First-principles data

tetragonal SnF4 in I4/mmm, sheet, 2 monolayers by r²SCAN+D3(BJ) => theoretical band gap Eg 4.55 eV
orthorhombic Ca3Au(010) in Pnma, 9.7 Å thick by PBE => theoretical band gap Eg 0.00 eV
W2S3Se in Pm, sheet, 1 layer by HSE06@PBE => theoretical band gap Eg 2.36 eV
Y3ICl2, sheet by HSE06 => theoretical band gap Eg 0.00 eV
trigonal MgHgSe2(11-20) in P3m1, 4.3 Å thick by HSE06@PBE => theoretical band gap Eg 3.03 eV
InGaAlAs3, (100) film, ~8 Å thick ({100} of the parent tetragonal lattice), outermost As replaced by P by HSE06@PBE => theoretical band gap Eg 1.73 eV
orthorhombic NiGe(001) in Pnma, 5.8 Å thick by LDA => theoretical band gap Eg 0.00 eV
LiAlF4, (110) film, about 9 Å thick by HSE06@PBE => theoretical band gap Eg 8.91 eV
monoclinic ScAlB2N4 in Pm by PBE => theoretical band gap Eg 2.02 eV
hexagonal AuAg3(0001) in P6_3/mmc, 9.6 Å thick by PBE => theoretical band gap Eg 0.00 eV
orthorhombic FeMoAs2 in Pmn2_1 by PBE => theoretical band gap Eg 0.00 eV
zinc-blende SiGe(110), H-capped slab of thickness 9.9 Å by WC => theoretical band gap Eg 1.02 eV [experimental value: Si0.5Ge0.5 (alloy, amorphous): optical gap 1.43 eV (film, hydrogenated a-Si,Ge:H, about 50 at.% Ge, magnetron sputtered, Tauc plot)]
trigonal Al2GaP2As(11-20) in P3m1, 5.9 Å thick by PBE => theoretical band gap Eg 0.46 eV
rhombohedral K2ClBr(10-10) in R-3m, 7.6 Å thick by HSE06@PBE => theoretical band gap Eg 3.82 eV
orthorhombic LiC(010) in Immm, 9.6 Å thick by PBEsol => theoretical band gap Eg 2.82 eV
rhombohedral CdZnTe2(11-20) in R3m, 6.6 Å thick by PBE0@PBE => theoretical band gap Eg 2.95 eV
rhombohedral InGaPAs in R3m by HSE06@PBE => theoretical band gap Eg 0.74 eV
trigonal In3GaAs4 in P3m1 by HSE03 => theoretical band gap Eg 0.21 eV [experimental value: In3GaAs4 (alloy, F-43m): band gap 0.57 eV (13 K, photoluminescence)]
monoclinic GeSiO4(001) in P2_1, 14.3 Å thick by PBE0@PBE => theoretical band gap Eg 5.27 eV
Sc3CuS3Te2 in P-62m by MS2 => theoretical band gap Eg 1.19 eV
monoclinic FeNiB2(010) in P2_1/m, 9.0 Å thick by PW91 (remark: doubtful) => theoretical band gap Eg 0.00 eV
monoclinic KSbSe2(001) in P2/c, 6.3 Å thick by HSE06@PBE => theoretical band gap Eg 1.72 eV
Si3Ge3N8 in R-3m by PBE0 => theoretical band gap Eg 3.63 eV
hexagonal Mn3Ir(0001) in P6_3/mmc, 4.0 Å thick by PBE (remark: doubtful) => theoretical band gap Eg 0.00 eV [experimental value: bulk Mn3Ir (L12 (AuCu3 type), Pm-3m): band gap 0 eV (metallic, no gap)]